Computed values

We ran LDA on rutile germanium dioxide and found that its cell volume per atom is 9 Å³/atom. Experimentally, it has a volume of 9.23 Å³/atom (diffraction).

When ScGa3Al2N6 (Cm, monoclinic) ([100] axis strained uniaxially by +1.5%) is calculated with PBE, the energy relative to the unstrained structure is 1.780 meV per atom and the uniaxial stress (tension positive) is 3.296 GPa.

When C14 Be2Cr is calculated with MACE-MPA-0 (machine-learned potential), the cell volume per atom is 9 Å³/atom.

When In3AlGa2N6 (P31m, trigonal) is calculated with LDA, the calculated energy gap is 0.6 eV.

We ran r2SCAN on AlBiO3 (Pm-3m, cubic) (at the lattice parameters of TiBiO3) and found that its calculated Eg (direct) is 2.229 eV.

When defect chalcopyrite zinc thiogallate ([100] axis strained uniaxially by +1%) is calculated with GLLB-SC, the hole eff. mass (directional harmonic avg.) is 0.509 m₀.

We ran EAM (force field) on ε-iron ([11-20] axis strained uniaxially by +1.5%) and found that its lowest ω_opt(Γ) (< 0 if imaginary) is 75.13 cm-1.

We ran PBE on MgAl2ZrO6 (P4/mmm) and found that its hole eff. mass (directional harmonic avg.) is 0.884 m₀.

When Al3B5As8 (P3m1, trigonal) is calculated with PBE+D4 (remark: doubtful: it includes the strain energy of another functional's geometry), the enthalpy of formation is 0.2 eV atom⁻¹.

We ran PBEsol on Al4PAs2Sb (R3m) (+0.5% uniaxial strain along [0001]) and found that its energy relative to the unstrained structure is 0.210 meV per atom and its uniaxial stress (tension positive) is 0.601 GPa.

We ran MACE-MPA-0 (machine-learned potential) on zinc blende SiGe and found that its cell volume per atom is 22 Å³/atom.

When rock salt calcium selenide (+2.4% uniaxial deformation along [111], cell otherwise fixed) is calculated with GW (G0W0 from PBE), the calculated energy gap is 3.6 eV. In experiments on unstrained CaSe (NaCl structure, Fm-3m), the band gap is 3.85 eV (2 K, indirect, X-Gamma).